ZrTi2VSi8 (space group Pmm2) | LDA | volume: 13.9 Å³/atom
CaCuP (space group P6₃/mmc, No. 194), under biaxial strain of -0.5% in the (0001) plane | r2SCAN | lattice constant a: 3.994 Å | lattice constant c: 7.930 Å | density: 4.080 g/cm³ | mean distance to the nearest neighbour: 2.551 Å | shortest distance from Ca to its first shell of neighbours: 3.041 Å | longest distance from Ca to its first shell of neighbours: 3.041 Å [observed: unstrained CaCuP (P63/mmc): a = 4.06, c = 7.811 Å (powder XRD)]
W₃Ge₂Si₄ (space group Cm, No. 8), under biaxial strain of +0.75% in the (100) plane | LAK (remark: doubtful) | density of states within about 0.2 eV of the Fermi level: 0.076 states/eV per atom
ScTaO₄ (space group P2₁, No. 4) | PBE | electron effective mass: 2.38 m_e